LiCoSb (space group F-43m); DFT-r2SCAN; cell volume per atom: 18 Å^3/atom
YGaTeO6 (space group P-31c); DFT-r2SCAN; cell volume per atom: 12 Å^3/atom
rhombohedral LiWN$_{2}$ (space group R3m, rhombohedral); DFT-r2SCAN; cell volume per atom: 10 Å^3/atom
zircon-type YCrO$_{4}$; DFT-PBE; cell volume per atom: 13 Å^3/atom [experiment: volume 13.17 Å³/atom (diffraction)]
hexagonal HfIr$_{3}$B$_{4}$ (space group P6$_{3}$/m, hexagonal); DFT-r2SCAN; cell volume per atom: 11 Å^3/atom [experiment: volume 10.75 Å³/atom (diffraction)]
orthorhombic AgAuTe (space group Cmcm, orthorhombic); r2SCAN+rVV10; cell volume per atom: 25 Å^3/atom
trigonal AgBiS$_{2}$ (space group P3m1, trigonal); r2SCAN+D4; cell volume per atom: 24 Å^3/atom [experiment: AgBiS2 (P-3m1): volume 22.79 Å³/atom (diffraction)]
hexagonal Ag₂Cl₆U (space group P6̄, No. 174); r2SCAN+rVV10; cell volume per atom: 22 Å^3/atom
orthorhombic RaBaPo$_{2}$ (space group Amm2, orthorhombic); DFT-r2SCAN; cell volume per atom: 46 Å^3/atom
tetragonal GeReF$_{8}$ (space group P4/mmm, tetragonal); DFT-r2SCAN; cell volume per atom: 12 Å^3/atom
rhombohedral GaSiSe (space group R$\bar{3}$m, rhombohedral); r2SCAN+rVV10; cell volume per atom: 24 Å^3/atom
Ca5SbAs2 (space group I4/mcm); DFT-PBE; cell volume per atom: 28 Å^3/atom
hexagonal MgNb$_{2}$B$_{6}$ (space group P6/mmm, hexagonal); DFT-r2SCAN; cell volume per atom: 9 Å^3/atom
orthorhombic CuSi$_{2}$P$_{3}$ (space group Imm2, orthorhombic); DFT-HSE06; cell volume per atom: 18 Å^3/atom
orthorhombic LiAg$_{3}$O$_{2}$ (space group Ibam, orthorhombic); DFT-r2SCAN; cell volume per atom: 14 Å^3/atom [experiment: volume 14.10 Å³/atom (diffraction)]
monoclinic AlCrO$_{2}$(OH)$_{2}$ (space group Pc, monoclinic); DFT-PBE; cell volume per atom: 8 Å^3/atom